First-principles data

[HSE06 hybrid DFT] (100)-oriented monoclinic Pt5Sn surface (C2/m, no. 12), 8.3-Å-thick slab: density of states within about 0.2 eV of the Fermi energy = 0.648 states/eV per atom
[r2SCAN meta-GGA] BaNi3 (R-3m), (11-20) surface, 4.1 Å film: density of states within about 0.2 eV of the Fermi energy = 0.932 states/eV per atom, spin polarization around the Fermi energy = -49.31 %, largest on-site spin moment = 0.829 μ_B
[r2SCAN+SOC] L10 CoNi: density of states within about 0.2 eV of the Fermi energy = 0.729 states/eV per atom, largest on-site spin moment = 1.927 μ_B, largest single-atom μ_orb (magnitude) = 0.068 μ_B [lab value: CoNi (alloy, Fm-3m): ordered moment = 1.8 μB (for Co, neutron diffuse scattering)]
[GGA-PBEsol] (110)-oriented monoclinic BaCu4P2 surface (C2/m, no. 12), 11.4-Å-thick slab: density of states within about 0.2 eV of the Fermi energy = 0.338 states/eV per atom
[r2SCAN+SOC] MgIrCoAl (F-43m): density of states within about 0.2 eV of the Fermi energy = 0.373 states/eV per atom
[HSE06 hybrid DFT] (10-10)-oriented rhombohedral Sc4RhCu2Ga surface (R-3m, no. 166), 4.0-Å-thick slab: density of states within about 0.2 eV of the Fermi energy = 0.707 states/eV per atom
[BEEF-vdW] (110)-oriented cubic ScIrCoGa surface (F-43m, no. 216), 12.9-Å-thick slab: density of states within about 0.2 eV of the Fermi energy = 0.566 states/eV per atom
[optB88-vdW] (110)-oriented tetragonal Pd5Zn4Al surface (P4/mmm, no. 123), 4.4-Å-thick slab: density of states within about 0.2 eV of the Fermi energy = 0.433 states/eV per atom
[DFT-LDA] (11-20)-oriented hexagonal Ca3InO surface (P63/mmc, no. 194), 13.7-Å-thick slab: density of states within about 0.2 eV of the Fermi energy = 0.661 states/eV per atom
[HISS] (11-20)-oriented trigonal Ba2Rh surface (P-3m1, no. 164), 8.8-Å-thick slab (remark: doubtful): density of states within about 0.2 eV of the Fermi energy = 0.750 states/eV per atom
[GGA-PBEsol] (100)-oriented tetragonal Y3CBi surface (P4/mbm, no. 127), 6.9-Å-thick slab: density of states within about 0.2 eV of the Fermi energy = 0.866 states/eV per atom
[optB86b-vdW+SOC] (100)-oriented tetragonal Co2AgCu surface (I4/mmm, no. 139), 3.6-Å-thick slab: density of states within about 0.2 eV of the Fermi energy = 1.154 states/eV per atom, largest on-site spin moment = 1.830 μ_B, largest single-atom μ_orb (magnitude) = 0.123 μ_B
[GGA-PBEsol] Pd5Zn (P-62m), (10-10) surface, 4.1 Å film: density of states within about 0.2 eV of the Fermi energy = 1.815 states/eV per atom
[r2SCAN meta-GGA] Ca3Mg2In2, (001) slab, film thickness ~10 Å, plane indexed on the ordered lattice, Ba replacing the outermost Ca atoms: density of states within about 0.2 eV of the Fermi energy = 0.642 states/eV per atom
[GGA-PBEsol] (110)-oriented orthorhombic YIrGe surface (Pnma, no. 62), 3.6-Å-thick slab: density of states within about 0.2 eV of the Fermi energy = 0.505 states/eV per atom
[DFT-LDA] orthorhombic Ti3V (Cmcm, no. 63): density of states within about 0.2 eV of the Fermi energy = 1.299 states/eV per atom